Co₂GaGe in Fm3̄m, uniaxial [111] strain of +2.25% | DFT (LDA) | magnetic moment 0.22 μB per atom
GaAl5P4As2 in Cm, -1% biaxial strain in the (001) plane | DFT-PBEsol | hole mass (harmonic mean over directions) 0.351 m_e | energy relative to the unstrained cell 1.968 meV/atom | mean in-plane stress, positive in tension -1.473 GPa
Ni₂PtSi in Pmma | MACE-MPA-0 (machine-learned potential) (remark: doubtful: the cell's symmetry or starting geometry may have kept it from a lower structure) | volume 12.3 Å³ per atom
Mg₂Fe₃Ge in R3̄m | WC | density of states within about 0.2 eV of the Fermi level 0.860 states/eV per atom | spin polarisation near the Fermi level -52.72 % | largest spin moment on one atom 1.978 μB
Fe4Co4PtNi in Amm2, -4.5% uniaxial strain along [001], other dimensions held | SevenNet-l3i5 (machine-learned potential) | energy relative to the unstrained cell 23.60 meV/atom | uniaxial stress, positive in tension -15.40 GPa
Ge₂Pb₇C₃ in Cm | DFT-PBEsol | density of states within about 0.4 eV of the Fermi level 0.363 states/eV per atom
Ca₂V₃O₈ in C2/m, (001) in-plane biaxial strain of +1.5%, no out-of-plane cell relaxation | DFT-HSE06 | largest spin moment on one atom 0.854 μB | energy relative to the unstrained cell 4.485 meV/atom | mean in-plane stress, positive in tension 3.852 GPa
C₁₂H₁₆Cl₂AuN₄O₈ in P1̄ | SCAN+rVV10 | formation energy -0.14 eV per atom
CaIrAl₄Si₂ in P4/mmm | optB88-vdW | volume 18.5 Å³ per atom
Sr₂TaO₄ in I4/mmm | DFT (LDA) | calculated band gap 0.00 eV
Cs₂CaZn₂Te₄ in C2/m | DFT-PBEsol | volume 34.5 Å³ per atom
Ti6Sn2As in P-62m | DFT-HSE06 | volume 17.7 Å³ per atom
Se2S in P21 | MN15-L | hole mass (harmonic mean over directions) 1.118 m_e
AmOBr, sheet, both in-plane lattice constants changed by +2.25% | LDA+U+SOC | ionization energy 6.45 eV
SbAlO3 in R3m | DFT-HSE06 | onset of strong absorption (10 per μm) 4.486 eV | reflectance at 589 nm 12.67 % | refractive index at 589 nm 2.106 | extinction coefficient at 589 nm 0.000 | refractive index at 193 nm 2.530 | extinction coefficient at 193 nm 0.591
C₃H₉ClSi in P2₁/m | CAM-B3LYP | calculated smallest direct gap 10.22 eV
AuSn₄InSb₄ in P2, under 1.5 GPa pressure | DFT-r2SCAN (remark: doubtful: this method may have relaxed the cell to another structure than the given one) | density of states within about 0.2 eV of the Fermi level 0.433 states/eV per atom
Ti₃MoAl₂ in Cmmm | OFR2 | calculated band gap 0.00 eV
TaW₄CrN₆ in P6̄m2 | MGGAC | magnetic moment 0.29 μB per atom
POI₃ in Pmn2₁, uniaxial [001] strain of +0.5% | DD-RSH-CAM (remark: doubtful: the differences between the cells may be largely numerical noise or rounding) | calculated band gap 4.42 eV
MoB in I4₁/amd, uniaxial [001] strain of +1% | DFT-HSE06 | volume 10.2 Å³ per atom; vs measured: unstrained MoB (I41/amd): volume = 10.23 Å³/atom (diffraction)
W₂Ru₅Pt in Amm2 | DFT-HSE06 | density of states within about 0.2 eV of the Fermi level 0.363 states/eV per atom
ZrPt₃Se₆Te₂ in P3m1 | HSE06+D3(BJ) | calculated band gap 0.00 eV
PbCd3SeTe3 in Pmm2 | DFT-HSE06 | calculated band gap 1.70 eV